Computed values

* AuGeAs2 [C2/m], ε_biax = +1.5% in the (010) plane: DFT (PBEsol) (remark: without LO-TO splitting) highest-frequency Γ mode without LO–TO splitting 232 1/cm
* MoTi2B6 [P6/mmm]: MACE-MPA-0 (machine-learned potential) min. optical phonon freq. at Γ (imag. as negative) 227.8 1/cm
* stannite CuZn2InS4 [I-42m]: hybrid DFT (HSE06) cell length a 5.485 Å, unit-cell parameter c 11.02 Å, mass per unit volume 4.379 g/cm3, mean nearest-neighbor separation 2.358 Å, smallest first-neighbour distance of indium 2.468 Å, longest In–neighbour distance in the first coordination sphere 2.468 Å
* NiRbCsO2 [Cmcm]: hybrid DFT (HSE06) total magnetic moment per atom 0.40 Bohr magnetons per atom
* MgZn3O4 [P3m1], +2.25% uniaxial strain along [0001]: DFT (PBEsol) calculated bandgap energy 1.09 eV [measured: Mg0.25Zn0.75O (alloy, wurtzite, P63mc): band gap = 3.8 eV (film, 300 K, optical absorption)]
* GaZr2 [I4/mcm]: v2-sregTM density of states N(E) averaged over approximately EF ± 0.2 eV 0.996 states/eV per atom
* LaCuP2 [I-4m2]: PET-OMat-S (machine-learned potential) compression modulus 86 GPa
* Ga5N2P3 [Imm2]: SOGGA formation energy per atom -0.31 eV atom⁻¹
* ordered Rb0.25K0.5Na0.25Br [P2/m], using the RbK2NaI4 cell parameters: DFT (r2SCAN) mean nearest-neighbor separation 3.449 Å, mean distance between the bromine site and the 6 closest atoms 3.521 Å
* Ga4YBN6 [P3m1]: DFT (r2SCAN) formation energy per atom -0.58 eV atom⁻¹
* GaAl2B2P5 [Cm], uniaxially strained by +4.5% along [010], zero transverse strain: hybrid DFT (HSE06) min. optical phonon freq. at Γ (imag. as negative) 113.4 1/cm
* In3GaAs4 [Pmm2]: hybrid DFT (HSE06) calculated Eg^dir 0.513 eV [measured: In0.75Ga0.25As (alloy, F-43m): band gap = 0.57 eV (12 K, band-to-band photoluminescence peak)]
* BiMn2 [P4/nmm]: PET-OMat-S (machine-learned potential) (remark: not the ground state) mean atomic volume 19.1 Å^3/atom
* AlB2-type TiB2 [P6/mmm]: MS1 density of states N(E) averaged over approximately EF ± 0.2 eV 0.137 states/eV per atom
* Ge4SnSi2C [Pm]: GFN1-xTB (tight binding) highest phonon frequency at q = 0 for the cell used in the calculation 512.8 1/cm
* NO2 [P-1]: r2SCAN+D4 calculated Eg^dir 2.857 eV